* CaTiTeO6 (space group P312): r2SCAN meta-GGA lattice contribution to the thermal conductivity at 300 K, maximized over direction (Boltzmann equation, r2SCAN functional) 8.46 W m-1 K-1
* Ti3AsN (space group Cmcm, No. 63): r2SCAN meta-GGA formation energy per atom -1.4 eV per atom
* Li2Pd (space group P6/mmm): r2SCAN+rVV10 density 4.88 g/cc, decomposition energy ΔEd (compound minus competing phases) -22 meV atom⁻¹, atomisation energy per atom 2.87 eV per atom, Fermi-level density of states 0.23 per eV per atom
* TlMn3S6 (space group P-3m1, No. 164): r2SCAN meta-GGA K0 30 GPa
* Sc2TiO5 (space group Cmc2_1, No. 36), gap: HSE06, wavelength: 589, thickness: 500: an independent-particle absorption spectrum (r2SCAN, shifted to HSE06's gap) calculated absorption onset offset E_onset − Eg 0.06 eV, optical constant n at 589 nm 2.06, Δn(589 nm) 0.044
* ordered Ga0.5Al0.5N (space group P3m1, No. 156): r2SCAN meta-GGA clamped-ion permittivity ε∞ computed with the r2SCAN functional 4.76; vs experiment: Ga0.5Al0.5N (alloy, P63mc): electronic permittivity = 4.4 (film, in the basal plane, infrared ellipsometry)
* Cd4OSe3 (space group P-43m, No. 215): HSE06 hybrid DFT lattice thermal conductivity along the most conductive direction at 300 K from the Boltzmann transport equation with HSE06 3.35 W m-1 K-1
* La4GeTe3 (space group Cmmm, No. 65), wavelength: 633, thickness: 10: DFT (PBEsol) mean absorption cross section per unit volume of a small sphere in water at wavelengths from 400 to 700 nm 13.5 μm² per μm³, mean absorption cross section per unit volume of a small sphere in water at wavelengths from 700 to 1350 nm 11.1 μm² per μm³, average interband ε2 from 800 to 2500 nm 6.6